Calculated properties

Hf4InC2Se (space group No. 187)
functional: GGA-PBEsol
electron-phonon resistivity at 300 K: 14.8 micro-ohm cm

Mo2CuRh (space group No. 25)
functional: GGA-PBEsol
electron-phonon resistivity at 300 K: 22.4 micro-ohm cm

La2Rh (space group No. 58)
functional: GGA-PBEsol
electron-phonon resistivity at 300 K: 78.8 micro-ohm cm

TiZrCN (space group No. 160)
functional: GGA-PBEsol
electron-phonon resistivity at 300 K: 14.1 micro-ohm cm

W2IrCo (space group No. 123), using the W2IrRh cell parameters
functional: GGA-PBEsol
electron-phonon resistivity at 300 K: 13.4 micro-ohm cm

MgTiCuIn (space group No. 99)
functional: GGA-PBEsol
electron-phonon resistivity at 300 K: 43.3 micro-ohm cm

SrCa2Ga (space group No. 99)
functional: r²SCAN
electron-phonon resistivity at 300 K: 33.1 micro-ohm cm

Ti6C5 (space group No. 12)
functional: GGA-PBEsol
electron-phonon resistivity at 300 K: 15.7 micro-ohm cm

LuNi4Al (space group No. 216)
functional: r²SCAN
electron-phonon resistivity at 300 K: 26.6 micro-ohm cm

TaSiAs (space group No. 129)
functional: GGA-PBEsol
electron-phonon resistivity at 300 K: 37.5 micro-ohm cm
observed: TaSiAs (P4/nmm): resistivity = 398 μΩ cm (nanostructure, 725 nm, 300 K, four-terminal resistance)

Hf2Ti2CN3 (space group No. 164)
functional: GGA-PBEsol
electron-phonon resistivity at 300 K: 23.2 micro-ohm cm

Zr3Nb3N4 (space group No. 155)
functional: r²SCAN
remark: doubtful
electron-phonon resistivity at 300 K: 163.1 micro-ohm cm

TiAl2 (space group Cmcm)
functional: GGA-PBEsol
electron-phonon resistivity at 300 K: 34.2 micro-ohm cm

BaSrCuZn (space group No. 160)
functional: GGA-PBEsol
electron-phonon resistivity at 300 K: 29.9 micro-ohm cm

Zr2CO (space group No. 166), uniaxial strain ∥ [0001]: +1%
functional: r²SCAN
electron-phonon resistivity at 300 K: 17.3 micro-ohm cm

Pt3Cu (space group No. 65)
functional: r²SCAN
electron-phonon resistivity at 300 K: 6.1 micro-ohm cm